Calculated properties

With HSE06@PBE, we obtain for the CsI₃(001) surface in Pnma (15.1 Å slab) a calculated band gap of 2.8 eV. In experiments on bulk CsI3 (Pnma), the band gap is 1.79 eV (single crystal). With LDA, we obtain for GeSi₃O₈ in Immm a calculated band gap of 3.8 eV. Calculations on the HfZr₂S₆(10-10) surface in P-3m1 (8.1 Å slab) with PBE yield a calculated band gap of 1.3 eV. With HSE06, we obtain for the (11-20) surface of CdHgTe2 in R3m (4.7 Å film) a calculated band gap of 2.2 eV. Calculations on the MgSiO₃(100) surface in C2/m (18.5 Å slab) with PBEsol yield a calculated band gap of 4.4 eV. Experimentally, bulk MgSiO3 (enstatite, Pbca) has a band gap of 8.8 eV (300 K, normal-incidence specular reflectance). Calculations on the NbSn₂(010) surface in Fddd (4.9 Å slab) with r2SCAN yield a calculated band gap of 0.0 eV. As measured, bulk NbSn2 (Fddd) has a band gap of 0 eV (a metal, no gap). With HSE06, we obtain for an isolated sheet of SnSb₂Te₄ in R-3m (thickness of 2 layers) a calculated band gap of 0.7 eV. Calculations on a sheet of 4H-CdI2 in P63mc (1 layer) with r2SCAN+D4 yield a calculated band gap of 2.9 eV. In experiments on CdI2 (P63mc), the band gap is 3.2 eV (an indirect gap, at an unstated temperature, by optical absorption, on a single crystal). Calculations on a sheet of HfSe2 in P63/mmc (2 layers) with LDA yield a calculated band gap of 0.4 eV. In the lab, bulk HfSe2 (phase not stated) shows a band gap of 1.13 eV (indirect, bulk). With PBE+D3, we obtain for the Mg₂Cd₂HgS₅(11-20) surface in R3m (8.2 Å slab) a calculated band gap of 2.1 eV. With PBEsol, we obtain for gamma-P3N5 in Imm2 a calculated band gap of 2.5 eV. Experimentally, P3N5 (amorphous) has an optical gap of 5.1 eV (film, approximate value). Calculations on Ge₂SeS in Pmc2₁ with GW (G₀W₀@PBE) yield a calculated band gap of 1.2 eV. Experiment gives Ge2SeS (alloy, Pnma) a band gap of 1.38 eV (polarised absorption and photoreflectance). With PBE+D3(BJ), we obtain for an isolated sheet of TaNbS₄ in Cm (thickness of 2 layers) a calculated band gap of 0.0 eV. With PBE, we obtain for CaGaAl₂As in P3m1 a calculated band gap of 0.0 eV. With r2SCAN+D3(BJ)-ATM, we obtain for the Bi₂Se(10-10) surface in P-3m1 (10.8 Å slab) a calculated band gap of 0.0 eV. Calculations on TiSiO₄ in Cmmm with PBE yield a calculated band gap of 1.1 eV.